Calculated properties

## Mn3Cr5Co [Imm2]
r2SCAN results
remark: doubtful
theoretical band gap: 0.00 eV

## Pd4AuSn [C2/m], (100) facet, 12.5 Å thin film
HSE06 results
theoretical band gap: 0.00 eV

## SnSSe [F-43m], (110) surface, 9.4 Å film
PBEsol results
theoretical band gap: 0.36 eV
measured: SnSSe (alloy, P-3m1): band gap 1.59 eV (nanostructure, diffuse reflectance)

## HfCoGe [Pnma]
HSE06 results
theoretical band gap: 0.00 eV

## BaPtZnIn [R3m]
vdW-DF3-opt2 results
theoretical band gap: 0.00 eV

## LaScNi2Ga2 [P-3m1], (10-10) facet, 14.7 Å thin film
HSE12s results
theoretical band gap: 0.00 eV

## AuAgCu2 [Pmmm], (110) facet, 4.4 Å thin film
HSE06 results
theoretical band gap: 0.00 eV

## PdAu4Ag4 [I4/mmm], (001) facet, 8.0 Å thin film
PBEsol results
theoretical band gap: 0.00 eV

## Ba4SiGe [R-3m], (11-20) surface, 5.5 Å film
HSE06 results
theoretical band gap: 0.43 eV

## YTaAl [P4/nmm], (100) surface, 8.1 Å film
HSE12 results
theoretical band gap: 0.00 eV

## Hf4TaN4 [I4/m], (001) surface, 4.5 Å film
r2SCAN results
theoretical band gap: 0.00 eV

## PdAu3In2 [C2/m], (100) facet, 11.9 Å thin film
HSE06 results
theoretical band gap: 0.00 eV

## Zr3Ti3GeSi2 [P-62m]
WC results
theoretical band gap: 0.00 eV

## Pt10GeSi4 [C2/m]
r2SCAN results
theoretical band gap: 0.00 eV

## BiSO [I4/mmm], (100) facet, 3.9 Å thin film
HSEsol+SOC results
theoretical band gap: 2.25 eV

## Mn2Rh3Ge [P-3m1]
BEEF-vdW results
theoretical band gap: 0.00 eV

## SrBeAsH [P3m1], (11-20) surface, 5.9 Å film
PBEsol+D3(BJ) results
theoretical band gap: 1.04 eV

## Co2Ag3Al3 [Cm]
HSE03 results
theoretical band gap: 0.00 eV

## MnRh3Ga2 [P2/m]
HSE06 results
theoretical band gap: 0.00 eV

## Sc4ZrN5 [Immm]
HSE12s results
theoretical band gap: 0.00 eV

## RaI4 [P-1], (100) facet, 5.8 Å thin film
HSE06 results
theoretical band gap: 2.85 eV

## CaTiF6 [Fm-3m], (001) facet, 12.3 Å thin film
HSE06 results
theoretical band gap: 6.75 eV

## LiLuSTe [P3m1], (11-20) facet, 12.2 Å thin film
r2SCAN results
theoretical band gap: 2.34 eV

## Ra2PbTeO6 [Fm-3m], (110) facet, 12.3 Å thin film
HSE06 results
theoretical band gap: 2.97 eV